Computed values

crystal  symmetry  case  theory  remark  result  experimental value
WMo2SnTe8  Pm, monoclinic  at 4 GPa  r2SCAN  -  theoretical bandgap energy 0.0 eV  -
NaLiV2O4  P-3m1, trigonal  -  HSE06  -  theoretical bandgap energy 1.3 eV  -
NaNiMnO4  Imma, orthorhombic  -  PBE+U  -  lattice constant a 5.889 angstrom; length of lattice vector b 6.084 angstrom; c 8.828 angstrom  -
LiAg2FeF6  P21/c  -  PBE+U  -  enthalpy of formation -2.2 eV/atom  -
Se  P3_121, trigonal  -  CHGNet 0.3.0+D3(BJ) (machine-learned potential)  -  mean atomic volume 27 A^3/atom  volume = 27.10 Å³/atom (diffraction)
NaOH  R3m  +2.25% shear strain between [0001] and [11-20]  PBEsol  -  strain energy per atom 0.378 meV/atom; shear component of the stress tensor 0.545 GPa  -
Mg3CuO4  Pm-3m, cubic  -  r2SCAN  -  average DOS within approximately ±0.2 eV of the Fermi level 0.164 states/eV per atom; Voigt–Reuss–Hill shear modulus 115.9 GPa; modulus of elasticity (Hill average) 286.4 GPa; c11 307.9 GPa; c12 116.7 GPa; c44 131.8 GPa  -
ZrNbN2  P4/mmm  -3.6% biaxial strain in the (110) plane  PBE  -  strain perpendicular to the (110) plane 1.613 %  -
W3CP2  R32, rhombohedral  -  r2SCAN  -  mean atomic volume 13 A^3/atom  -
Mg4Se3S  P-43m, cubic  -  PBEsol  -  mean atomic volume 25 A^3/atom  -
Mg2ZnO3  Pmmm, orthorhombic  at 3 GPa  PBEsol  -  theoretical bandgap energy 2.4 eV  -
NiHgSi4  P4/mmm, tetragonal  at 6 GPa  PBE  -  average DOS within approximately ±0.2 eV of the Fermi level 0.432 states/eV per atom  -
WMoN2  P3m1, trigonal  at 4 GPa  PBEsol  -  mean atomic volume 10 A^3/atom  -
zinc-blende HgTe  -  -  PET-OMAD-S (machine-learned potential)  -  Voigt–Reuss–Hill shear modulus 8.69 GPa; modulus of elasticity (Hill average) 24.21 GPa; c11 42.36 GPa; c12 34.84 GPa; c44 15.08 GPa; Hill-averaged Poisson ratio 0.392  shear modulus = 14.7 GPa, Young's modulus = 39.4 GPa (290 K, Hill average from single-crystal stiffnesses), C11 = 53.6 GPa (cubic), C12 = 36.6 GPa (cubic), C44 = 21.16 GPa (single crystal, 290 K, ultrasonic), Poisson's ratio = 0.344 (isotropic average of measured elastic constants)
KLaNbRuO6  F-43m, cubic  +1.5% uniaxial strain along [111]  r2SCAN  doubtful  average DOS within approximately ±0.2 eV of the Fermi level 0.271 states/eV per atom; spin polarization around the Fermi energy -99.50 %; maximum spin magnetic moment on a single atom 0.806 μ_B  -
Ga2TeSe  P-3m1  -2.4% uniaxial strain along [0001]  PBE+D3(BJ)  -  softest optical mode frequency at q = 0 (negative if unstable) 23.58 cm⁻¹  -
Ti2Sn2S7Se  P3m1, trigonal  +0.8% uniaxial strain along [1-100]  PBE+D3(BJ)  doubtful: the cells may differ in a second way, such as a distortion that only some of them made, so their differences needn't come from the stated change  strain energy per atom 0.318 meV/atom; uniaxial tensile stress (negative in compression) 0.813 GPa  -
Bi  Im-3m, cubic  -  WC  -  average DOS within approximately ±0.2 eV of the Fermi level 0.644 states/eV per atom; Fermi velocity averaged over the Fermi surface 13.72 10⁵ m/s  -
Li7BiO6  R3, rhombohedral  on the lattice of Li7TaO6  HSEsol  -  theoretical bandgap energy 3.8 eV  -
Ta2Nb2MoC5  Imm2  -  PET-OMat-S (machine-learned potential)  -  mean atomic volume 11 A^3/atom  -
WIrCoAl  P4mm, tetragonal  -  PBEsol  without LO-TO splitting  highest Γ-point phonon frequency 358 cm⁻¹  -
WN2  P-6m2  +1% uniaxial strain along [1-100]  PBE  -  softest optical mode frequency at q = 0 (negative if unstable) 549.3 cm⁻¹; average high-frequency dielectric constant 13.91; n∞ (orientational average) 3.729  -
TaNbO5  P2/m  -1.5% biaxial strain in the (010) plane  PET-OMAD-S+D3(BJ) (machine-learned potential)  -  strain energy per atom 9.112 meV/atom; mean in-plane stress σ∥ (positive = tensile) -8.461 GPa  -
Hf3ZrO8  P-42m, tetragonal  -1.2% biaxial strain in the (001) plane  PBEsol  -  mean atomic volume 11 A^3/atom  -